DFT results

## La2Co5B4 (Fmmm), Pt substituting for Co (site 1 of 3), 1 in 15
r2SCAN results
electronic DOS in a window of about ±0.4 eV centered on the Fermi energy: 0.468 states/eV per atom

## (001)-oriented In2HfCl2Br4 surface (C2/m), 11.9 Å thick film
HSE06 results
mean nearest-neighbour distance: 2.706 Å
slab thickness between the outermost nuclei: 9.966 Å
shortest interatomic distance: 2.389 Å

## Si3C2Sn (P3m1), B substituting for C (site 2 of 4), 1 in 12
r2SCAN results
ΔE_sub: -1.12 eV

## In2BP3 (I-4m2)
mTASK results
calculated Eg^dir: 1.003 eV

## BaO6Br2 (C2/c)
PBEsol results
volume per atom: 17.8 Å3/atom
measured: volume 17.99 Å³/atom (diffraction)

## ScNbPd14 (P4/mmm), Cd substituting for Pd (site 2 of 5), 1 in 28
HSE06 results
electronic DOS in a window of about ±0.4 eV centered on the Fermi energy: 0.561 states/eV per atom

## Mg2Cd2ZnTe5 (I-4m2)
MACE-MPA-0 (machine-learned potential) results
heat of formation: -0.64 eV/atom

## (110)-oriented Mo2Pd3 surface (I4/mmm), 7.7 Å thick film
r2SCAN results
E_vac − EF: 4.56 eV

## (11-20)-oriented ZrCo2P2 surface (P-3m1), 3.6 Å thick film
MS-PBEl results
electronic DOS in a window of about ±0.2 eV centered on the Fermi energy: 1.097 states/eV per atom

## MgTi3O6 (R-3), (11-20) surface, 10.3 Å film
SevenNet-l3i5 (machine-learned potential) results
surface energy: 1.11 J/m2

## (100)-oriented BaCu2GaS4 surface (I-42m), 15.8 Å thick film
r2SCAN results
remark: doubtful: the cell's symmetry or starting geometry may have kept it from a lower structure
slab thickness between the outermost nuclei: 15.34 Å

## Pd3Au4AgSn8 (P-3m1), Zn substituting for Sn (Zn_Sn) (site 4 of 4), 1 in every 24 substituted
r2SCAN results
electronic DOS in a window of about ±0.4 eV centered on the Fermi energy: 0.358 states/eV per atom

## CaMg5Sc4 (P4/mmm), neutral Ca-on-Mg antisite (site 3 of 3), 40-atom cell
OFR2 results
electronic DOS in a window of about ±0.4 eV centered on the Fermi energy: 1.036 states/eV per atom

## CoTeO3 (Pnma)
PBEsol results
remark: not the ground state
magnetic moment: 0.60 μB per atom

## CaLaPt4 (F-43m)
optB88-vdW results
electronic DOS in a window of about ±0.4 eV centered on the Fermi energy: 0.592 states/eV per atom

## Hf4MoWPb2 (P4/mmm)
rSCAN results
electronic DOS in a window of about ±0.4 eV centered on the Fermi energy: 0.463 states/eV per atom

## ordered CdS0.5Se0.5 (Pmmn), neutral Se on the S site (Se_S), 32-atom supercell
HSE06 results
mean radial shift ⟨Δr⟩ of the defect's first neighbours (negative if inward): 0.054 Å
largest atomic shift in the host crystal: 0.060 Å

## (010)-oriented Ru5Rh surface (Cm), 8.1 Å thick film
PBEsol results
electronic DOS in a window of about ±0.2 eV centered on the Fermi energy: 1.481 states/eV per atom

## CuPS3 (P42/mnm), Se substituting for S (2-fold site), 1 in 24
GAM results
remark: doubtful: it includes the strain energy of another functional's geometry
ΔE_sub: 0.32 eV

## SrMgAu2Ge2 (C2/m), Li substituting for Au (Li_Au), 1 in every 8 substituted
LDA results
remark: doubtful: it includes the strain energy of another functional's geometry
ΔE_sub: 0.39 eV

## (110)-oriented RuNbO4 surface (I41md), 4.8 Å thick film
PBEsol results
magnetic moment: 0.16 μB per atom

## (100)-oriented KAg2SbSe4 surface (I-42m), 14.0 Å thick film
r2SCAN results
electron affinity: 4.19 eV

## ZrNbMn2 (Fm-3m), (110) surface, 6.5 Å film
SevenNet-l3i5 (machine-learned potential) results
surface energy: 1.62 J/m2

## CaYPd6 (P-6m2), neutral vacancy on the Y sublattice (V_Y), 48-atom supercell
HSE06 results
electronic DOS in a window of about ±0.4 eV centered on the Fermi energy: 0.402 states/eV per atom